Q: What does PBEsol give for KCr3O8 in C2/m (+1% uniaxial strain along [001])?
A: The volume per atom is 14.9 A^3/atom.
In the lab, unstrained KCr3O8 (C2/m) shows a volume of 14.85 Å³/atom (diffraction).

Q: What does PBE+D3(BJ) give for W3MoTeSe7 in Pm (+1.5% biaxial strain in the (001) plane)?
A: The volume per atom is 21.3 A^3/atom.

Q: What does rev-vdW-DF2 give for TiGeO4 in Cmmm (at 5 GPa)?
A: The calculated bandgap is 1.23 eV.

Q: What does GFN1-xTB (tight binding) give for SiGe in Pmma (+1.2% biaxial strain in the (100) plane)?
A: The volume per atom is 23.5 A^3/atom.

Task: estimate the LDA result for KScAg4O4 in I-4m2 (at 5 GPa).
Answer: conduction-band effective mass 0.31 m0

Q: What does PBE give for Fe2CoNi in P-6m2 (+2% biaxial strain in the (11-20) plane)?
A: The DOS within ~0.2 eV of EF is 1.201 states/eV per atom, the ⟨vF⟩ is 2.441 10⁵ m/s, the spin polarization near EF is -36.21 % and the largest atomic spin magnetic moment is 2.281 μ_B.

Task: estimate the MACE-MPA-0 (machine-learned potential) result for GaB2N3 in P3m1.
Answer: volume per atom 7.6 A^3/atom

Task: estimate the PBE+D3 result for Si5GeN8 in Pm.
Answer: hole eff. mass (directional harmonic avg.) 1.056 m0